First-principles data

[PBEsol] GeV₃ [Pm3̄n, No. 223], same cell size and shape as Cr₃Ge: net magnetization = 0.00 μ_B/atom
[LDA] LiVNBr [P-6m2], at 2 GPa: net magnetization = 0.09 μ_B/atom
[MACE-MPA-0 (machine-learned potential)] KLuS₂ [R3̄m, No. 166], at 1 GPa: lowest Γ-point phonon frequency excluding acoustic modes (imaginary reported as negative) = 97.41 cm-1
[PET-OMat-S (machine-learned potential)] ordered Si₀.₅Sn₀.₅ [F4̄3m, No. 216], +1% strain applied along the [111] axis: cell volume per atom = 28.2 Å³ per atom
[PBEsol] Sn [Imma, No. 74]: mass density = 7.343 g/cc, nearest-neighbor distance averaged over all atoms = 3.020 angstrom, cell length a = 5.655 angstrom, b-axis lattice constant = 5.993 angstrom, lattice parameter c = 3.168 angstrom, mean Sn-site bond distance (CN = 6) = 3.087 angstrom; vs lab value: Sn (white tin, I41/amd): density 7.28 g/cm³ (293 K)
[PBE] příbramite (CuSbSe₂), (001) biaxial strain, ε = -1.5%: cell volume per atom = 24.2 Å³ per atom
[PBE] Au₂PPbSb [Amm2, No. 38], same cell size and shape as Au₂GePSb: calculated band gap = 0.00 eV
[PBE] PdAu2In3 [R3m], +1.5% biaxial strain in the (0001) plane, other dimensions held (remark: doubtful): total energy per atom referenced to zero strain = 4.777 meV per atom
[revTPSS] CNTa₂ [Pmmm, No. 47], Pmmm-ordered: D(E) averaged from about 0.4 eV below to about 0.4 eV above E_F = 0.360 states/eV per atom
[PBEsol] NbGa3 [I4/mmm]: cell length a = 3.781 angstrom, lattice parameter c = 8.689 angstrom, mass density = 8.075 g/cc, nearest-neighbor distance averaged over all atoms = 2.674 angstrom; vs lab value: a = 3.793, c = 8.705 Å (293 K, diffraction)
[LDA] BaOSeSr [P4/mmm, No. 123], same cell size and shape as BaSrOS: m_h* (harmonic average over directions) = 0.991 m₀
[r2SCAN] GeS, free-standing 2D crystal: ionization potential = 5.34 eV
[LDA] ordered NiGe₀.₂₅Si₀.₇₅ [Amm2, No. 38], (001) biaxial strain, ε = -0.75%: cell volume per atom = 11.2 Å³ per atom
[PW91] MoN [P6₃/mmc, No. 194], (0001) biaxial strain, ε = +1.6%: D(E) averaged from about 0.2 eV below to about 0.2 eV above E_F = 0.394 states/eV per atom
[PBE+D3(BJ)] 1T-Se₂Sn, (0001) biaxial strain, ε = -1.2%: cell volume per atom = 25.2 Å³ per atom; vs lab value: unstrained Se2Sn (P-3m1): volume 25.74 Å³/atom (diffraction)
[PW91] Mg₂S₃SeZn₂ [Amm2, No. 38], (100) biaxial strain, ε = +2%: electron band mass = 0.19 m₀
[r2SCAN] AlSb [F-43m]: cell volume per atom = 29.5 Å³ per atom; vs lab value: volume 28.86 Å³/atom (diffraction)
[PET-MAD-S 1.6 (machine-learned potential)] GaBPAs [R3m]: ΔE_f = -0.07 eV/atom
[SevenNet-0+D3(BJ) (machine-learned potential)] LaNdO₃ [P3m1, No. 156]: cell volume per atom = 15.8 Å³ per atom
[LDA] Al₂GaN₄Y [C2/m, No. 12]: ΔE_f = -1.48 eV/atom
[PBEsol] B₂CHgSn [Pmn2₁, No. 31], same cell size and shape as HgB₂CGe: D(E) averaged from about 0.2 eV below to about 0.2 eV above E_F = 0.282 states/eV per atom
[MACE-MPA-0 (machine-learned potential)] PdTe₂ [Pa3̄, No. 205]: cell volume per atom = 25.1 Å³ per atom; vs lab value: PdTe2 (P-3m1): volume 23.90 Å³/atom (113 K, diffraction)
[PBE] ordered Hf₀.₂₅Ti₀.₇₅Si [Pm, No. 6], +3% strain applied along the [010] axis: cell length a = 5.061 angstrom, b-axis lattice constant = 3.791 angstrom, lattice parameter c = 6.556 angstrom, mass density = 5.735 g/cc, nearest-neighbor distance averaged over all atoms = 2.535 angstrom, minimum first-shell distance around Si = 2.444 angstrom
[rev-vdW-DF2] CuGaO2 [Cmc21], +0.5% biaxial strain in the (001) plane (remark: doubtful): D(E) averaged from about 0.2 eV below to about 0.2 eV above E_F = 0.128 states/eV per atom
[PBEsol] AsBiGa₂ [P4̄m2, No. 115]: cell volume per atom = 27.1 Å³ per atom
[PBEsol] perovskite-type NbO₃Rb [Amm2, No. 38], under biaxial strain of -4.5% in the (001) plane, other dimensions fixed: calculated band gap = 2.02 eV
[PET-OMat-S (machine-learned potential)] LiMnAsO4 [Pnma], +1% uniaxial strain along [001] (remark: not the ground state): cell volume per atom = 12.2 Å³ per atom
[PBEsol] ordered Cd₀.₅Zn₀.₅S [P3m1, No. 156]: electron band mass = 0.15 m₀
[PET-OMAD-S (machine-learned potential)] CN₂NbW₂ [P6̄m2, No. 187], (0001) biaxial strain, ε = -0.8%: cell volume per atom = 10.2 Å³ per atom
[WC] AlF₃ [Pm3̄m, No. 221], (001) biaxial strain, ε = +1%: total energy per atom referenced to zero strain = 2.434 meV per atom, mean in-plane stress σ_∥ (positive = tensile) = 3.144 GPa
[PET-OMat-S (machine-learned potential)] Mo₂N₃Zr [P6₃22, No. 182], (112̄0) biaxial strain, ε = -2.4%: total energy per atom referenced to zero strain = 20.41 meV per atom, mean in-plane stress σ_∥ (positive = tensile) = -12.50 GPa
[PBEsol] TaTi [P3m1, No. 156], at 3 GPa: D(E) averaged from about 0.2 eV below to about 0.2 eV above E_F = 1.421 states/eV per atom